At the GGA-PBE level, cubic MnCo4Al3 in Im-3m shows an atomic volume of 11.6 Å^3/atom.

According to GGA-PBE, orthorhombic I in Cmce has an atomic volume of 51.5 Å^3/atom.

According to r²SCAN, orthorhombic La2Pt2H in Amm2 (spin-unpolarized) has an atomic volume of 20.6 Å^3/atom.

At the HSE level, cubic LiYZr7O16 in F-43m shows an atomic volume of 10.9 Å^3/atom.

According to r2SCAN+D4, triclinic C5H10PN in P1 has an atomic volume of 9.9 Å^3/atom.

At the r²SCAN level, KOsO3 in P63/mmc shows an atomic volume of 13.3 Å^3/atom.

At the optB86b-vdW level, paraelectric SbSI in Pnma shows an atomic volume of 31.0 Å^3/atom. Experiment gives it a volume of 29.49 Å³/atom (diffraction).

According to r²SCAN, NaZnBi in P4/nmm has an atomic volume of 25.8 Å^3/atom.

According to GGA-PBEsol, cubic Li2LaCu in F-43m has an atomic volume of 20.6 Å^3/atom.

According to r2SCAN+rVV10, hexagonal Rh2SbTe2 in P6_3/mmc has an atomic volume of 22.1 Å^3/atom.

At the HSE level, rhombohedral LiSbO3 in R-3 shows an atomic volume of 11.4 Å^3/atom. Measurements on LiSbO3 (Pnna) find a volume of 10.78 Å³/atom (diffraction).

At the r2SCAN+rVV10 level, CsNaTe2 in P63/mmc shows an atomic volume of 43.7 Å^3/atom.

At the BEEF-vdW level, tetragonal Mg2CdP2 in P-4m2 shows an atomic volume of 22.8 Å^3/atom.

At the HSE level, tetragonal CsK(ClO4)2 in I-4m2 shows an atomic volume of 17.9 Å^3/atom.

At the r2SCAN+rVV10 level, hexagonal TaNbS4 in P-6m2 shows an atomic volume of 19.5 Å^3/atom.

At the r2SCAN+D4 level, triclinic P2NH3I4 in P1 shows an atomic volume of 27.4 Å^3/atom.

At the r2SCAN+U level, monoclinic CrV3O8 in Cm shows an atomic volume of 9.9 Å^3/atom.

According to r²SCAN, orthorhombic Li5ON in Imm2 has an atomic volume of 11.4 Å^3/atom.

According to GGA-PBE, rhombohedral TaMnFe4Ge2 in R-3m has an atomic volume of 12.3 Å^3/atom.

According to r²SCAN, UO3 in Pnma has an atomic volume of 18.1 Å^3/atom. As measured, UO3 (Pm-3m) has a volume of 17.82 Å³/atom (diffraction).

According to GGA-PBE, tetragonal ZnSO2 in I-42d has an atomic volume of 15.6 Å^3/atom.

According to r²SCAN, monoclinic Co2Pt in C2/c has an atomic volume of 12.5 Å^3/atom.

According to r²SCAN, hexagonal LaMn2Pt3 in P6/mmm has an atomic volume of 18.5 Å^3/atom.

According to r2SCAN+D4, C2NS2Cl3 in P-1 has an atomic volume of 20.0 Å^3/atom. Measurements on C2NS2Cl3 (P212121) find a volume of 20.88 Å³/atom (173 K, diffraction).

According to r²SCAN, zinc blende MnO has an atomic volume of 12.8 Å^3/atom. Experimentally, MnO (Fm-3m) has a volume of 10.98 Å³/atom (diffraction).

At the r2SCAN+U level, quadruple perovskite BiMn7O12 in Cm shows an atomic volume of 10.5 Å^3/atom.

According to r2SCAN+U, monoclinic MgCdFeO4 in C2/c has an atomic volume of 11.7 Å^3/atom.

At the r²SCAN level, KSi2BO6 in P1 shows an atomic volume of 12.7 Å^3/atom. As measured, KSi2BO6 (P212121) has a volume of 12.23 Å³/atom (diffraction).

At the HSE level, HgReCl6 in R3 shows an atomic volume of 30.8 Å^3/atom.

According to r²SCAN, tetragonal ScFe4Si8 in I4/mmm has an atomic volume of 11.9 Å^3/atom.

According to r²SCAN, orthorhombic YNi2Si in Pnma has an atomic volume of 15.0 Å^3/atom.

According to BEEF-vdW, γ′-Ni3Al has an atomic volume of 11.5 Å^3/atom.